Simulation summary

Calculations on orthorhombic CuZn<sub>2</sub>Ga in Pmm2 with GGA-PBEsol yield an E<sub>f</sub> of -0.01 eV atom⁻¹.

With r2SCAN+rVV10, we obtain for cubic TaMn<sub>4</sub>Rh in F-43m (remark: doubtful: the average over energy may be far from the value at the Fermi level itself, and can even change the other way) an electronic density of states near the Fermi level (within about 0.2 eV) of 0.846 states/eV per atom.

With HSE, we obtain for tetragonal TaZn<sub>2</sub>Al in P4/mmm an electronic density of states near the Fermi level (within about 0.2 eV) of 0.176 states/eV per atom, an isotropic shear modulus μ (Hill approximation) of 93.08 GPa, a VRH Young's modulus of 227.8 GPa, an elastic modulus C<sub>11</sub> of 256.1 GPa, an elastic modulus C<sub>12</sub> of 80.75 GPa and an elastic modulus C<sub>13</sub> of 80.78 GPa.

Calculations on monoclinic HgPb<sub>3</sub>S<sub>2</sub>Te<sub>2</sub> in Cm with HISS yield a reciprocal of the direction-averaged inverse hole effective mass of 0.706 mₑ.

Calculations on Y2LuAlO in P4/mmm (at 15 GPa) with vdW-DF2 yield a volume of 19.0 A^3/atom.

Calculations on tetragonal LaPdIn<sub>3</sub> in I4mm with rVV10 yield an electronic density of states near the Fermi level (within about 0.2 eV) of 0.495 states/eV per atom.

Calculations on TiCu3 in Pm-3m with HSE (remark: doubtful) yield a volume of 13.6 A^3/atom.

With r2SCAN+SOC, we obtain for orthorhombic RuAl<sub>7</sub> in Pmmm an electronic density of states near the Fermi level (within about 0.2 eV) of 0.380 states/eV per atom.

With r²SCAN, we obtain for tetragonal Sr<sub>4</sub>As<sub>2</sub>N in I4/mmm a volume of 28.3 A^3/atom.

Experiment gives AgAlS2 (I-42d) at ambient pressure a band gap of 3.13 eV (single crystal, room-temperature gap). Calculations on tetragonal AgAlS<sub>2</sub> in P-4m2 (external pressure of 1.5 GPa) with HSE yield a computed min. direct gap of 2.765 eV.

With MACE-MPA-0 (machine-learned potential), we obtain for orthorhombic Zr<sub>3</sub>Mn<sub>3</sub>Co<sub>3</sub>SiGe<sub>2</sub> in Imm2 an isotropic shear modulus μ (Hill approximation) of 62.10 GPa, a VRH Young's modulus of 163.9 GPa, a highest Γ-point phonon frequency of the simulation cell of 309.6 cm-1, a mixing enthalpy with respect to F-43m ZrMnCoGe and F-43m ZrMnCoSi of 2.647 meV per atom, a Poisson's ratio from the Hill-averaged bulk and shear moduli of 0.319 and a longitudinal wave velocity of the polycrystalline aggregate of 5.491 km s⁻¹.

With GGA-PBEsol, we obtain for monoclinic In<sub>2</sub>AlGaP<sub>2</sub>Sb<sub>2</sub> in Pm an E<sub>f</sub> of -0.15 eV atom⁻¹.

Calculations on Cd4SSeTe2 in R3m (at 3 GPa) with SevenNet-l3i5 (machine-learned potential) (remark: without LO-TO splitting) yield a highest optical phonon frequency at Γ of 200 cm-1.

Calculations on tetragonal Li<sub>2</sub>HgBr<sub>4</sub> in I-42m (external pressure of 0.5 GPa) with GGA-PBEsol (remark: without LO-TO splitting) yield a highest optical phonon frequency at Γ of 332 cm-1.

With GGA-PBEsol, we obtain for orthorhombic Li<sub>5</sub>NBr<sub>2</sub> in Immm (applied [010]–[100] shear of +1.12%) a total energy per atom referenced to zero strain of 0.163 meV per atom and a tangential stress of 0.277 GPa.

With r²SCAN, we obtain for orthorhombic GaIn<sub>3</sub>N<sub>4</sub> in Pmn2<sub>1</sub> (remark: without LO-TO splitting) a highest optical phonon frequency at Γ of 635 cm-1.

Calculations on orthorhombic Ir<sub>2</sub>NiCuAl<sub>4</sub> in Cmmm with MACE-MPA-0 (machine-learned potential) yield an isotropic shear modulus μ (Hill approximation) of 79.07 GPa, a VRH Young's modulus of 208.7 GPa, a Poisson's ratio from the Hill-averaged bulk and shear moduli of 0.320, a longitudinal wave velocity of the polycrystalline aggregate of 5.542 km s⁻¹, an isotropic aggregate V<sub>S</sub> of 2.853 km s⁻¹ and a Θ<sub>D</sub> (elastic) of 403.2 K.

With SG4, we obtain for tetragonal VSb<sub>2</sub> in I4/mcm (under biaxial strain of -3% in the (110) plane) a lowest optical phonon frequency at Γ (imaginary shown as negative) of 114.1 cm-1.

With PET-OMAD-S (machine-learned potential), we obtain for WC-type ZrSe in P-6m2 a bulk elastic modulus of 120 GPa.

With Stillinger-Weber (force field), we obtain for CdHgZn2Se4 in P3m1 a volume of 25.2 A^3/atom.

In experiments on YAg (Pm-3m), the formation enthalpy is -53.6 kJ/mol, or -0.278 eV/atom. With MACE-MPA-0 (machine-learned potential), we obtain for YAg in P63/mmc an E<sub>f</sub> of -0.13 eV atom⁻¹.

With GGA-PBEsol, we obtain for Nb2WAlC2 in P63mc (remark: without LO-TO splitting) a highest optical phonon frequency at Γ of 696 cm-1.

Experiment gives unstrained AuSn4 (Aea2) a volume of 24.84 Å³/atom (diffraction). With r²SCAN, we obtain for η-AuSn4 in Ccce (+0.8% uniaxial strain along [100]) a volume of 25.6 A^3/atom.

With BEEF-vdW, we obtain for hexagonal WRh<sub>3</sub> in P6<sub>3</sub>/mmc an electronic density of states near the Fermi level (within about 0.2 eV) of 0.819 states/eV per atom.